Relaxed structures from a DFT study of cubic BN (F-43m) with Se on 6.25% of the N sites (5.3×10²¹ cm⁻³); periodic array of neutral dopants, at the undoped r2SCAN lattice

They can include metastable forms, forms that only their symmetry keeps from distorting, and reference structures, such as a clean host or a free molecule. Many lattices were held, and may come from another functional.

A doped cell (B16N15Se), relaxed in r2SCAN on the undoped crystal's lattice:
{"group": "I-43m", "cell": {"a": 7.219}, "sites": [["B", "8c", 0.1481, 0.1481, 0.8519], ["B", "24g", 0.1225, 0.1225, 0.3764], ["N", "6b", 0, 0, 0.5], ["N", "24g", 0.0018, 0.2553, 0.7447], ["Se", "2a", 0, 0, 0]]}
